{"formula": "VMnCoS4", "sg": "Imma", "xc": "GGA-PBE", "cell volume per atom [A^3/atom]": 17.1}
{"formula": "PbNa2GeO4", "sg": "P-3m1", "case": "at 4 GPa", "xc": "LDA", "cell volume per atom [A^3/atom]": 14.7}
{"formula": "SnPbO2", "sg": "P4mm", "case": "-1% uniaxial strain along [001]", "xc": "PBE+D3(BJ)", "cell volume per atom [A^3/atom]": 18.5}
{"formula": "PtMo", "sg": "P-6m2", "xc": "WC", "cell volume per atom [A^3/atom]": 15.1}
{"formula": "CuAgSe", "sg": "P4/nmm", "measured": "CuAgSe (Pmmn): volume = 17.57 Å³/atom (diffraction)", "xc": "GGA-PBEsol", "cell volume per atom [A^3/atom]": 16.9}
{"formula": "In5P2As2Sb", "sg": "Imm2", "case": "-3% biaxial strain in the (001) plane", "xc": "GGA-PBE", "cell volume per atom [A^3/atom]": 28.7}
{"formula": "HfGeO4", "sg": "P4/nbm", "measured": "HfGeO4 (I41/a): volume = 10.34 Å³/atom (diffraction)", "xc": "r²SCAN", "remark": "doubtful", "cell volume per atom [A^3/atom]": 10.1}
{"formula": "Co7Hf4Ge6", "sg": "Im-3m", "case": "at 2.5 GPa", "xc": "PET-OMAD-S (machine-learned potential)", "cell volume per atom [A^3/atom]": 13.5}